| formula | space group | case | functional | result | experiment |
|---|---|---|---|---|---|
| Ba2InO3Br | P4/nmm | - | GW (G0W0 from HSE06) | computed lowest direct band-gap energy E_dir 4.345 eV | - |
| MoTe2 | P-6m2 | +3% biaxial strain in the (0001) plane, other dimensions held | HSE06 | computed lowest direct band-gap energy E_dir 1.295 eV | unstrained MoTe2 (P63/mmc): smallest direct gap = 1.06 eV (spectroscopic ellipsometry) |
| CuMg2GaS4 | I-4 | - | PBEsol+U | computed lowest direct band-gap energy E_dir 2.167 eV | - |
| In3GaTe4 | R3m | - | RS-DDH | computed lowest direct band-gap energy E_dir 0.808 eV | - |
| Mg3SnS2Te2 | P3m1 | at 6 GPa | GW (G0W0 from HSE06) | computed lowest direct band-gap energy E_dir 1.986 eV | - |
| ScInGa2N4 | C2/m | - | B3PW91 | computed lowest direct band-gap energy E_dir 3.337 eV | - |
| LiO | P-6m2 | - | r2SCAN0 | computed lowest direct band-gap energy E_dir 5.840 eV | LiO (P63/mmc): optical gap = 3.0 eV (powder, 295 K, UV/Vis diffuse reflectance) |
| Mg2AsP7 | P1 | +1% biaxial strain in the (001) plane | GGA-PBEsol | computed lowest direct band-gap energy E_dir 0.491 eV | - |
| IBr | P2_1/c | at 4 GPa | LDA | computed lowest direct band-gap energy E_dir 1.173 eV | - |
| Si2SnGe | Cc | +1% uniaxial strain along [001] | HSEsol | computed lowest direct band-gap energy E_dir 0.999 eV; energy difference ΔE with respect to the unstrained lattice 0.983 meV atom⁻¹; σ_uniaxial (tensile > 0) 1.340 GPa | - |
| PbZn3S3Te | P3m1 | - | GW (G0W0 from HSE06) | computed lowest direct band-gap energy E_dir 1.744 eV | - |
| Zn2STe | P3m1 | +3% uniaxial strain along [11-20], other dimensions held | GW (G0W0 from HSE06) | computed lowest direct band-gap energy E_dir 1.655 eV | - |